| Compound | Space group | System | Functional | Remark | Result | expt. |
|---|---|---|---|---|---|---|
| MgSi5 | #187 | - | r2SCAN+rVV10 | - | cell volume per atom 15.0 Å^3/atom | - |
| HfZrCSb | #186 | - | AM05 | - | cell volume per atom 17.2 Å^3/atom | - |
| MgAl2Se4 | I-42m | - | DFT-PBEsol | - | cell volume per atom 24.7 Å^3/atom | - |
| Pb4CdS5 | #79 | - | DFT (LDA) | doubtful | conduction-band effective mass 0.19 m0 | - |
| WRu3Cu2 | P4/mmm | - | DFT-HSE06 | - | electronic density of states near the Fermi level (within about 0.2 eV) 1.039 states/eV per atom | - |
| PbCd2ZnSe4 | Pm | -2.4% biaxial strain in the (001) plane | SevenNet-0 (machine-learned potential) | - | cell volume per atom 29.5 Å^3/atom | - |
| HfPtSSe3 | #156 | at 1.5 GPa | rVV10 | - | wavenumber of the lowest-lying optical phonon at the Brillouin zone centre (negative if imaginary) 29.13 cm^-1 | - |
| Li3AlGa2O6 | P-31m | - | MS-PBEl | - | calculated lowest direct bandgap 5.017 eV | - |
| Co4CuAgAl2 | #65 | +4.5% biaxial strain in the (001) plane | WC | - | magnetic moment per atom 0.60 μ_B/atom | - |
| Ga2NP | #115 | - | DFT-HSE06 | - | wavenumber of the lowest-lying optical phonon at the Brillouin zone centre (negative if imaginary) 91.61 cm^-1 | - |
| Cu2Se | #224 | - | vdW-DF3-opt1 | - | cell volume per atom 22.7 Å^3/atom | Cu2Se (F-43m): volume 16.60 Å³/atom (diffraction) |
| CaPtF | #166 | - | PET-MAD-S 1.6 (machine-learned potential) | - | ΔHf -2.37 eV per atom | - |
| K2SnTaO6 | Fm-3m | - | DFT-r2SCAN | - | theoretical density 5.971 g/cc; mean nearest-neighbour distance 2.164 Å; lattice parameter a 8.078 Å; average Sn-site bond length (6 nearest neighbors) 2.058 Å | - |
| NiZrO3 | #148 | +0.5% biaxial strain in the (10-10) plane | rigid-ion Morse (force field) | - | cell volume per atom 11.8 Å^3/atom | - |
| TiAl3-type VPd3 | - | +2% biaxial strain in the (001) plane | vdW-DF2 | - | electronic density of states near the Fermi level (within about 0.2 eV) 1.041 states/eV per atom; Fermi velocity averaged over the Fermi surface 2.534 10⁵ m/s; spin polarization near EF 53.15 %; largest atomic spin magnetic moment 1.059 μB; total energy per atom referenced to zero strain 6.572 meV/atom; average in-plane stress (σxx + σyy)/2 (tensile > 0) 3.064 GPa | - |
| MoNi3 | #47 | - | rSCAN | - | electronic density of states near the Fermi level (within about 0.2 eV) 0.973 states/eV per atom; Fermi velocity averaged over the Fermi surface 3.076 10⁵ m/s; total energy with respect to the I4/mmm structure 62.11 meV/atom | - |
| SrCaO2 | #141 | - | vdW-DF-C09 | - | wavenumber of the lowest-lying optical phonon at the Brillouin zone centre (negative if imaginary) 145.5 cm^-1 | - |
| CdTaN2 | I41/amd | - | DFT-r2SCAN | - | calculated energy band gap 0.00 eV | - |
| In2AlP3 | #164 | -3% biaxial strain in the (0001) plane, other dimensions held | DFT-r2SCAN | - | (ρλ)_c 13.99 10⁻¹⁶ Ω m²; total energy per atom referenced to zero strain 24.67 meV/atom; average in-plane stress (σxx + σyy)/2 (tensile > 0) -7.414 GPa | - |
| BaGaAlS4 | #125 | - | DFT (LDA) | doubtful: it includes the strain energy of another functional's geometry | ΔHf -1.43 eV per atom | - |
| B2NP | #115 | - | vdW-DF3-opt2 | - | ΔHf -0.46 eV per atom | - |
| AcScSO6 | #149 | - | r2SCAN+D3(BJ) | - | wavenumber of the lowest-lying optical phonon at the Brillouin zone centre (negative if imaginary) 62.00 cm^-1; one-third of the trace of the high-frequency dielectric tensor 3.711; isotropically averaged refractive index n(λ → ∞) 1.926; refractive index difference ne − no -0.084 | - |
| MnPd2 | #12 | - | DFT-r2SCAN | not the ground state | magnetic moment per atom 1.56 μ_B/atom | - |
| LaAg2GeSi | #107 | +2.4% biaxial strain in the (001) plane, other dimensions held | DFT-r2SCAN | without LO-TO splitting | highest Γ-point phonon frequency 328 cm^-1 | - |
| Sc3LiAl2 | #123 | - | DFT-PBEsol | - | G_Hill 34.15 GPa; polycrystalline Young's modulus (Hill) 84.72 GPa; elastic stiffness c11 81.48 GPa; elastic stiffness c12 37.10 GPa; elastic stiffness c13 48.00 GPa; elastic stiffness c33 62.00 GPa | - |
| Pb3SnO6 | R-3 | - | DFT-r2SCAN | - | elastic stiffness c13 61.77 GPa; elastic stiffness c33 182.6 GPa; elastic stiffness c44 55.33 GPa; Hill-averaged Poisson ratio 0.297; vL (polycrystal) 4.382 km/s; shear sound speed (polycrystalline) 2.353 km/s | - |
| Sr2Cu3O5 | #65 | - | PBEsol+DMFT | - | largest long-lived d-shell local moment in the paramagnetic state 0.347 μB; max. d-shell μ_inst 0.907 μB; quasiparticle mass enhancement 1/Z 3.179 | - |
| 3R-InSe | - | - | TPSSh | - | calculated energy band gap 1.03 eV | band gap 1.35 eV (layered bulk crystal, polytype not specified, optical transmission) |
| LiGaSeS | I212121 | - | SevenNet-0 (machine-learned potential) | - | ΔHf -0.97 eV per atom | - |
| CaAuPdGe2 | #119 | - | SG4 | - | electronic density of states near the Fermi level (within about 0.2 eV) 0.446 states/eV per atom | - |
| AgCoIn2Bi2 | #22 | - | DFT-r2SCAN | - | magnetic moment per atom 0.26 μ_B/atom | - |
| Pb3SiO6 | #148 | - | DFT-PBEsol | doubtful | reciprocal of the direction-averaged inverse hole effective mass 0.728 m0 | - |